DFT results

Within PBEsol, tetragonal Au₂Sn in I4/mmm, tetragonal is found to have a density of 14.65 g/cm³, a mean distance to the nearest neighbour of 2.818 Å, a lattice constant a of 3.700 Å, a lattice constant c of 8.490 Å and a mean distance from the Sn site to its 14 nearest neighbours of 3.163 Å.

Within rVV10, SnSb2Te4 in R-3m (-1.5% uniaxial strain along [1-100], other dimensions held) is found to have an energy relative to the unstrained cell of 1.788 meV/atom and a uniaxial stress, positive in tension of -1.139 GPa.

Within r2SCAN, tetragonal YNiCuSi₂ in I4̄m2, tetragonal is found to have a resistivity times mean free path, ρλ (along c) of 8.439 10⁻¹⁶ Ω m².

Within r2SCAN, rhombohedral Lu₂O₃ (lutetium(III) oxide) in R3̄, rhombohedral (remark: without LO-TO splitting) is found to have a highest zone-center phonon of 630 cm-1. When Lu2O3 (Ia-3) is measured, the highest zone-centre phonon is 612 cm⁻¹ (Raman).